At the PBEsol level, ZnGeP2 [P-4m2] ((001) biaxial strain, ε = +1%) (remark: without LO-TO splitting) shows a highest zone-center phonon frequency of 370 cm-1. Measurements on unstrained ZnGeP2 (I-42d) find a highest zone-centre phonon of 399 cm⁻¹ (optical phonon spectroscopy).